Benchmark for TaPdTe5 (Cmcm)

Debye temperature. Calculations give 163 K with r2SCAN+rVV10. Experiment gives 161.4 K (layered orthorhombic, calorimetric, specific heat).

Band gap. Calculations give 0.00 eV with HSE06, 0.00 eV with r2SCAN+D3(BJ), 0.00 eV with rev-vdW-DF2, 0.00 eV with HSE12, 0.00 eV with HSE06+D3(BJ), 0.00 eV with r2SCAN+rVV10, 0.00 eV with LDA, 0.00 eV with PBE and 0.00 eV with TASK. Measurements give 0 eV (layered orthorhombic, metallic, no gap).